Computed values

BaCdC₂O₆ (space group R3̄m), using the BaMgC₂O₆ cell parameters / HSE06@PBE / calculated E_g 5.24 eV
ZrVSi₂ (space group Immm) / DFT (PBEsol) / D_calc 5.381 g/cm^3 / average nearest-neighbor distance ⟨d_NN⟩ 2.559 angstrom / cell parameter a 3.570 angstrom / length of lattice vector b 4.566 angstrom / unit-cell parameter c 7.509 angstrom / average distance from the Zr site to its 12 nearest neighbors 2.818 angstrom
HfSiO₄ (space group P4̄m2) / DFT (PBE) / atomic volume 10.4 Å3/atom [measured: HfSiO4 (I41/amd): volume = 10.73 Å³/atom (diffraction)]
Sn₃SiO₈ (space group R3̄), ε_biax = +2.4% in the (0001) plane, all other strains zero / vdW-DF2 / harmonic mean of the directional hole effective masses 2.517 m₀
HfWO₅ (space group Pmma) / PET-MAD-S 1.6 (machine-learned potential) / arithmetic mean of the Voigt and Reuss shear moduli 87.81 GPa / modulus of elasticity (Hill average) 229.7 GPa / Poisson's ratio (Voigt–Reuss–Hill average) 0.308 / v_L (polycrystal) 6.155 km s⁻¹ / aggregate shear-wave velocity V_S 3.241 km s⁻¹ / Debye temperature from elastic constants 464.3 K
LiOH (space group P4/nmm), -0.8% uniaxial strain along [110] / GW (G0W0@PBE) / calculated E_g 7.47 eV
HfZrO₄ (space group Pc), (001)-plane biaxial strain: -2.4% / DFT (PBEsol) / strain energy 16.05 meV atom⁻¹ / average in-plane stress (tensile positive) -9.475 GPa
GeSi11 (space group Cm), -0.8% biaxial strain in the (001) plane / DFT (PBEsol) / strain energy 1.502 meV atom⁻¹ / average in-plane stress (tensile positive) -1.488 GPa
Pd₃Fe (space group Pm3̄m), using the Ni₃Fe cell parameters / DFT (PBE) / average nearest-neighbor distance ⟨d_NN⟩ 2.507 angstrom / average distance from the Pd site to its 12 nearest neighbors 2.507 angstrom
VMo₂N₃ (space group P6̄m2), ε_biax = +2.4% in the (112̄0) plane, all other strains zero / DFT (PBEsol) / average nearest-neighbor distance ⟨d_NN⟩ 2.144 angstrom / minimum first-shell distance around Mo 2.177 angstrom / longest Mo–neighbour distance in the first coordination sphere 2.206 angstrom
CoNi₂Si₆ (space group Immm), uniaxially strained by -1.5% along [100] / DFT (PBEsol) / average DOS within approximately ±0.2 eV of the Fermi level 0.143 states/eV per atom / strain energy 1.977 meV atom⁻¹ / tension-positive uniaxial stress -3.417 GPa
L12 TiZn3 (space group Pm-3m), +1% uniaxial strain along [110] / DFT (PBEsol) / D_calc 7.065 g/cm^3 / average nearest-neighbor distance ⟨d_NN⟩ 2.717 angstrom / minimum first-shell distance around Zn 2.717 angstrom / longest Zn–neighbour distance in the first coordination sphere 2.753 angstrom / mean lateral strain ε_lat -0.403 %